Formula, Space group, System, Theory, Remark, Atomic volume [Å³/atom], expt.
2H-Si0.5Ge0.5, -, +1.6% biaxial strain parallel to (10-10), Tersoff (force field), -, 21.8, -
N4Ta3W, #44, -, r²SCAN, -, 10.7, -
plattnerite (O2Pb), -, -, GGA-PBE, -, 15.4, volume = 13.87 Å³/atom (diffraction)
Cs2I6Pd, #139, -, r²SCAN, -, 42.6, -
CoNiSi4, #166, +0.5% strain applied along the [1-100] axis, GGA-PBEsol, -, 12.7, -
RhCo3, P-6m2, -, PET-OMat-S (machine-learned potential), -, 11.8, -
ordered Ge0.75Si0.25, #164, -, PET-OMAD-S (machine-learned potential), -, 22.0, -
CoGeNiSi, #25, +0.8% strain applied along the [001] axis, GGA-PBEsol, -, 11.9, -
AgNS3, #161, -, SevenNet-l3i5 (machine-learned potential), -, 19.3, -
Cd3Co2MgO6, #157, -, r2SCAN+rVV10, not the ground state, 13.8, -
α-SnO, P4/nmm, -, LDA, -, 16.3, volume = 17.46 Å³/atom (diffraction)
ZnGe2O3, P4/nmm, -, rev-vdW-DF2, -, 14.8, -
GdO3Sc, #62, -, MACE-MPA-0+D3(BJ) (machine-learned potential), -, 12.5, volume = 12.47 Å³/atom (diffraction)
CSi, #194, external pressure of 2 GPa, GFN1-xTB (tight binding), -, 14.2, CSi (R3m) at ambient pressure: volume = 10.33 Å³/atom (diffraction)
rhombohedral Sb, #166, -, PET-OMat-S (machine-learned potential), -, 32.0, "volume = 29.96 Å³/atom (4 K, diffraction)"
Al2GaInO6, #8, +0.5% strain applied along the [001] axis, LDA, -, 10.1, -